According to CHGNet 0.3.0 (machine-learned potential), La2FeScO6 in P4/mmm has a Voigt–Reuss–Hill shear modulus of 67.17 GPa, an isotropic Young's modulus in the Voigt–Reuss–Hill (VRH) scheme of 177.8 GPa, an elastic constant C11 of 256.0 GPa, an elastic constant C12 of 144.5 GPa, an elastic constant C13 of 105.3 GPa and an elastic constant C33 of 287.9 GPa. At the PET-OMAD-S (machine-learned potential) level, hexagonal ZnS shows a Voigt–Reuss–Hill shear modulus of 35.04 GPa, an isotropic Young's modulus in the Voigt–Reuss–Hill (VRH) scheme of 91.02 GPa, an elastic constant C11 of 125.5 GPa, an elastic constant C12 of 56.33 GPa, an elastic constant C13 of 42.44 GPa and an elastic constant C33 of 145.3 GPa. As measured, it has a shear modulus of 33.3 GPa (single crystal), a Young's modulus of 87.3 GPa (single crystal), a C11 of 131.2 GPa, a C12 of 60 GPa (wurtzite (2H), single crystal, 298 K), a C13 of 45 GPa (single crystal, ultrasonic) and a C33 of 140 GPa (single crystal, ultrasonic).